According to r²SCAN, a sheet of WS2 has a calculated band gap of 0.00 eV.

At the WC level, Pt3Co3FeMn (space group P4mm) shows a net moment of 1.50 μB/atom.

At the GGA-PBEsol level, Ga4Al3As6Bi (space group I-4m2) shows a volume of 23.9 Å³/atom.

According to GGA-PBEsol, a free-standing 2D crystal of InBi2SbSe6 has a mean distance to the nearest neighbour of 2.791 Å, a height between the outermost atoms of 6.822 Å, a lattice constant a of 4.038 Å, a lattice constant b of 7.024 Å and a mean distance from the Se site to its first shell of neighbours of 2.890 Å.

According to DFT-LDA, Na3HI2 (space group P4/mmm) has an energy of formation of -1.00 eV/atom.

At the r²SCAN level, 2H-copper(I) gallium oxide shows a shear modulus (Hill average) of 66.49 GPa, a Young's modulus (Hill average) of 177.0 GPa, an elastic constant C11 of 260.8 GPa, an elastic constant C12 of 92.47 GPa and an elastic constant C13 of 106.5 GPa.

According to HSE, SnCdSe2 (space group P-6m2) has a calculated band gap of 0.00 eV.

At the RPBE level, 3C-carborundum (+2.4% uniaxial deformation along [001], cell otherwise fixed) (remark: without LO-TO splitting) shows a top optical phonon of 749 cm-1. Measurements on unstrained SiC (3C (zinc blende), F-43m) find a highest zone-centre phonon of 797.5 cm⁻¹ (292 K, FTIR reflectance).

According to GGA-PBEsol, NiB (space group Cmcm) (+1.5% uniaxial strain along [001]) has a volume of 7.9 Å³/atom. When unstrained NiB (Cmcm) is measured, the volume is 8.02 Å³/atom (diffraction).

At the PET-OMat-S (machine-learned potential) level, ordered In0.75Ga0.25 (space group Cmmm) (under 2 GPa pressure) (remark: doubtful: it relaxed to a cell whose proportions differ from the given one's by over 8%) shows a volume of 24.2 Å³/atom.

At the PBEsol+SOC level, half-Heusler BiCuMg shows a lowest optical phonon at the zone centre (negative if imaginary) of 140.6 cm⁻¹.

At the rev-vdW-DF2 level, Sn2GeSi (space group R3m) shows a calculated band gap of 0.00 eV.

According to EAM (force field), NiCo2Fe3 (space group P4/mmm) (remark: without LO-TO splitting) has a top optical phonon of 282 cm-1.

According to DFT-LDA, MoNbSSe3 (space group P3m1) has a density of states within about 0.2 eV of the Fermi level of 0.471 states/eV per atom.

According to vdW-DF-cx, beta-thorium diarsenide (remark: doubtful: it includes the strain energy of another functional's geometry) has an energy of formation of -1.08 eV/atom.

At the GGA-PBEsol level, ordered W0.5Mo0.5 (space group Amm2) (+1.5% uniaxial strain parallel to [010]) shows a lattice constant a of 4.427 Å, a lattice constant b of 3.189 Å, a lattice constant c of 13.28 Å, a density of 14.87 g/cm³, a mean distance to the nearest neighbour of 2.724 Å and a shortest distance from W to its first shell of neighbours of 2.722 Å.

At the r²SCAN level, a free-standing 2D crystal of PtSnSe4 (both in-plane lattice constants changed by +0.5%) shows a lowest optical phonon at the zone centre (negative if imaginary) of 83.68 cm⁻¹.

At the rigid-ion Morse (force field) level, ordered Mg0.5Zn0.5O (space group P3m1) ((10-10) in-plane biaxial strain of -1%) shows a volume of 9.2 Å³/atom.

According to HSE06@PBE, ordered ZnSe0.5Te0.5 (space group R3m) (+2% uniaxial strain parallel to [0001]) has a calculated band gap of 1.28 eV. Measurements on unstrained ZnSe0.5Te0.5 (alloy, F-43m) find a band gap of 2.12 eV.

According to r²SCAN, NiAg3B3O7 (space group P-1) has a net moment of 0.14 μB/atom.

At the DFT-LDA level, In2AlP3 (space group P3m1) shows a calculated smallest direct gap of 1.044 eV.

According to GLLB-SC, B2NP (space group P-6m2) has a mean electron mass of 0.12 m_e.

According to PET-OMat-S (machine-learned potential), ZnTi (space group Pm-3m) (in the unit cell of MnZn) has a bulk modulus of 197 GPa.

At the r²SCAN level, Cd6Te5Se (space group P31m) shows a calculated smallest direct gap of 1.096 eV.